First-principles data

| crystal | space group | system | method | remark | volume [Å³ per atom] | experiment |
|---|---|---|---|---|---|---|
| Hf4NbN4 | I4/m | - | PET-MAD-S 1.6 (machine-learned potential) | - | 12.6 | - |
| rhombohedral MgCd$_{4}$S$_{3}$Se$_{2}$ | R3m, rhombohedral | - | GGA-PBEsol | - | 25.7 | - |
| tetragonal Ba$_{2}$ZrS$_{2}$Te$_{2}$ | I4/mmm, tetragonal | under uniaxial strain of +1.5% in the [001] direction | HSE06 hybrid DFT | - | 31.9 | - |
| bcc Ar | Im-3m | - | rVV10 | - | 34.3 | - |
| LaVO3 | C2/m | - | MACE-MPA-0 (machine-learned potential) | - | 12.5 | LaVO3 (Pnma): volume = 12.08 Å³/atom (diffraction) |
| V2MoO6 | P-31m | - | GGA-PBEsol | - | 10.0 | - |
| trigonal LaPtSbO$_{6}$ | P312, trigonal | -0.8% biaxial strain parallel to (10$\bar{1}$0) | HSE06 hybrid DFT | - | 13.7 | - |
| Pt5Cu2Al7 | Cmmm | - | r2SCAN meta-GGA | - | 14.0 | - |
| rhombohedral Hf$_{2}$BiAs | R$\bar{3}$m, rhombohedral | - | HSE06 hybrid DFT | - | 22.6 | - |
| trigonal Sr$_{3}$CoBi$_{2}$O$_{9}$ | P$\bar{3}$m1, trigonal | - | HSE06 hybrid DFT | doubtful | 13.9 | - |
| MnNi5 | Cmmm | - | PET-OMat-S (machine-learned potential) | - | 11.1 | - |
| KScIn2Br6 | R3 | - | GGA-PBEsol | - | 34.5 | - |
| Au2NiSn | P4/mmm | - | TM | - | 16.9 | - |
| hexagonal CoCu$_{7}$ | P$\bar{6}$m2, hexagonal | - | PET-OMat-S (machine-learned potential) | - | 12.7 | - |
| Cd3In | Pm-3m | +2.4% biaxial strain in the (001) plane | r2SCAN meta-GGA | - | 23.3 | - |
| triclinic C$_{12}$H$_{4}$I$_{4}$Te$_{2}$S$_{4}$ | P$\bar{1}$, triclinic | - | rVV10 | - | 19.8 | - |
| tetragonal Mn$_{3}$FeAl$_{4}$ | P4/mmm, tetragonal | - | GGA-PBEsol | - | 12.2 | - |
| tetragonal K$_{2}$SnH$_{5}$F | I4mm, tetragonal | - | SevenNet-0 (machine-learned potential) | - | 16.6 | - |
| monoclinic C$_{6}$H$_{4}$ClNO | P2$_{1}$, monoclinic | P = 0.5 GPa | r2SCAN+D4 | - | 10.8 | - |
| tetragonal CsRb$_{3}$Pd$_{2}$H$_{8}$ | P$\bar{4}$, tetragonal | P = 2 GPa | MACE-MPA-0 (machine-learned potential) | - | 20.2 | - |
| monoclinic Sc$_{2}$SSe$_{2}$ | C2/m, monoclinic | - | AM05 | - | 22.5 | - |
| tetragonal Ba$_{2}$Au$_{3}$In$_{4}$Ga | P$\bar{4}$m2, tetragonal | - | PET-OMat-S (machine-learned potential) | - | 27.3 | - |
| triclinic SnSeTe | P1, triclinic | - | rev-vdW-DF2 | - | 33.0 | - |
| trigonal cesium hexafluororhenate(IV) (Cs$_{2}$ReF$_{6}$) | P$\bar{3}$m1, trigonal | +0.75% biaxial strain parallel to (0001) | GGA-PBEsol | - | 18.8 | - |
| Cu3Au-type VPt$_{3}$ | - | - | r2SCAN-L | - | 15.1 | volume = 14.49 Å³/atom (diffraction) |
| orthorhombic Zr$_{2}$CrMnFe$_{2}$ | Cmcm, orthorhombic | - | r2SCAN meta-GGA | doubtful | 15.5 | - |
| hexagonal NaMg$_{5}$ | P6/mmm, hexagonal | - | LDA+U | - | 25.5 | - |
| orthorhombic Sr$_{3}$Zn$_{6}$Ga$_{3}$PbGe$_{2}$ | Fmm2, orthorhombic | - | PET-OMat-S (machine-learned potential) | - | 21.8 | - |
| orthorhombic Co$_{3}$Cu$_{3}$Sn$_{2}$ | Pmmm, orthorhombic | - | MACE-MPA-0 (machine-learned potential) | - | 13.5 | - |
| hexagonal bismuth trifluoride (BiF$_{3}$) | P6$_{3}$/mmc, hexagonal | - | GGA-PBEsol | - | 12.8 | BiF3 (Fm-3m): volume = 12.10 Å³/atom (295 K, diffraction) |
| trigonal W$_{2}$MoSiC$_{4}$ | P3m1, trigonal | -1% biaxial strain parallel to (0001) | PET-OMat-S (machine-learned potential) | - | 12.1 | - |
| rhombohedral K$_{3}$Ag$_{3}$SbAs | R3m, rhombohedral | P = 6 GPa | PET-OMat-S (machine-learned potential) | - | 25.4 | - |